First-principles data

compound, space group, experiment, functional, volume [Å³ per atom]
Y2PbTe, "P4/mmm, No. 123", -, r2SCAN+rVV10, 30
BaZn(BO3)F, P-6, volume = 13.59 Å³/atom (diffraction), r²SCAN, 14
Ca5MnO6, C2/m, -, r²SCAN, 13
ordered MgTe0.75Se0.25, "P-4m2, No. 115", -, r2SCAN+rVV10, 31
WC-type HfS, "P-6m2, No. 187", -, r²SCAN, 17
Sr8PtN4, "R-3m, No. 166", -, r2SCAN+rVV10, 27
V8O, I4/mmm, -, r²SCAN, 12
NaAg3O2, "Ibam, No. 72", volume = 16.00 Å³/atom (diffraction), r²SCAN, 16
AlPSe2S2, "C2, No. 5", -, r2SCAN+rVV10, 26
Cu3AsSe2S2, "C2, No. 5", -, r²SCAN, 20
Tl2SrSe2, "R-3m, No. 166", -, r²SCAN, 33
Ag2SnCl6, R-3, -, HSE, 30
rock-salt CaTe, Fm-3m, volume = 31.93 Å³/atom (diffraction), r²SCAN, 32
PtBi2, P31m, PtBi2 (Pa-3): volume = 25.08 Å³/atom (diffraction), rev-vdW-DF2, 26
ThBe13, "Fm-3c, No. 226", volume = 10.03 Å³/atom (diffraction), r²SCAN, 10
La3Ga5SiO14, P3, -, r²SCAN, 13
LuCuAs2, P4/nmm, -, r²SCAN, 18
Sc5MoN6, "P-1, No. 2", -, r²SCAN, 11
HoPt, "Pnma, No. 62", -, r²SCAN, 21
CuIn3Sb2Te2, Fmm2, -, r2SCANh, 33
ScCrC2, "P6_3/mmc, No. 194", -, r²SCAN, 10
CoPO4, "Cc, No. 9", -, r2SCAN+U, 15
orthorhombic LaInO3, Pnma, "volume = 13.97 Å³/atom (295 K, diffraction)", r²SCAN, 14
Cu2Ga2Se3S, "C2, No. 5", -, r²SCAN, 21
Sr2Pd, C2/m, -, r2SCAN+rVV10, 36
Sr2Ag5Zn5, "Pmmm, No. 47", -, r²SCAN, 20
Nd4O4Se3, Amm2, "volume = 19.66 Å³/atom (293 K, diffraction)", HSE06+D3, 19
YFe2Al10, "Cmcm, No. 63", -, LDA, 15
Y3Pt2Ga9, "Immm, No. 71", -, r²SCAN, 18
LiScSi2O6, "C2/c, No. 15", volume = 11.02 Å³/atom (diffraction), r²SCAN, 11
Sr2Ag5Al5, "Pmmm, No. 47", -, r²SCAN, 20
SrHg2In2, "I4/mmm, No. 139", -, r²SCAN, 27